Compound & Space group & Theory & Average volume per atom [Å³ per atom] & experiment \\
\hline
trigonal Hf₄C₃O₂ & P3̄m1 & r2SCAN & 13.2 & - \\
tetragonal TaW₄Bi & P4/nmm & r2SCAN & 19.1 & - \\
orthorhombic sodium carbide (NaC) & Immm & r2SCAN+rVV10 & 24.0 & NaC (I41/acd): volume 18.01 Å³/atom (diffraction) \\
monoclinic ScInGa₂N₄ & Pc & r2SCAN & 13.1 & - \\
RbAgHfSeS2 & P21/m & r2SCAN & 25.3 & - \\
Os2Be2AlSiH & P1 & r2SCAN & 10.4 & - \\
tetragonal Cu₄NiAl₃S₈ & P4̄ & r2SCAN & 18.1 & - \\
Re2O7 & R-3 & r2SCAN & 15.8 & Re2O7 (P212121): volume 14.38 Å³/atom (diffraction) \\
tetragonal RuIr₂Ga₄Sn & P4̄n2 & r2SCAN & 16.0 & - \\
monoclinic Y₈ThC₂N₄F₆ & Cm & r2SCAN & 14.8 & - \\
SrB2S4 & Cccm & r2SCAN & 19.6 & SrB2S4 (R-3): volume 21.93 Å³/atom (diffraction) \\
CuNbF8 & C2/m & r2SCAN+rVV10 & 14.3 & - \\
monoclinic YWO₄ & P2/c & r2SCAN & 12.2 & - \\
cubic Th₃Ni₃Sb₄ & I4̄3d & r2SCAN & 22.2 & - \\
orthorhombic Mg₂Pd₇CdB₂ & Cmmm & r2SCAN & 14.7 & - \\
TiSnO4 & P2/c & r2SCAN & 11.0 & - \\